compound & symmetry & case & measured & functional & remark & work function Φ [eV] \\
\hline
1T-titanium ditelluride & - & 2D sheet, 1-layer slab & TiTe2 (1T-CdI2 type, P-3m1): work function = 5.5 eV ((001) face, very-low-energy electron diffraction) & DFT-LDA & - & 5.03 \\
hexagonal Ru$_{3}$Ga (0001) surface & No. 194 & 4.3-Å-thick slab & - & DFT-LDA & - & 5.13 \\
orthorhombic PtNiSi$_{2}$ (100) surface & No. 31 & 3.5-Å-thick slab & - & r2SCAN meta-GGA & - & 5.09 \\
TiSi & Cmmm & (100) surface, 5.4 Å film & - & DFT-LDA & - & 4.17 \\
cubic molybdenum (110) surface & No. 229 & 20.1-Å-thick slab & work function = 4.95 eV ((110) face) & r2SCAN meta-GGA & - & 4.57 \\
rhombohedral TiSnTaS$_{6}$ & No. 146 & 2D sheet, 2-layer slab & - & DFT-LDA & doubtful & 5.94 \\
Bi$_{4}$Sb$_{2}$Te$_{9}$ & - & neutral point defect Bi$_\text{Te}$ (next to 3 Bi) in a sheet, 30-atom supercell & - & r2SCAN+rVV10 & doubtful & 5.39 \\
monoclinic AlCu (100) surface & No. 12 & 3.8-Å-thick slab & - & r2SCAN+D3(BJ) & - & 4.37 \\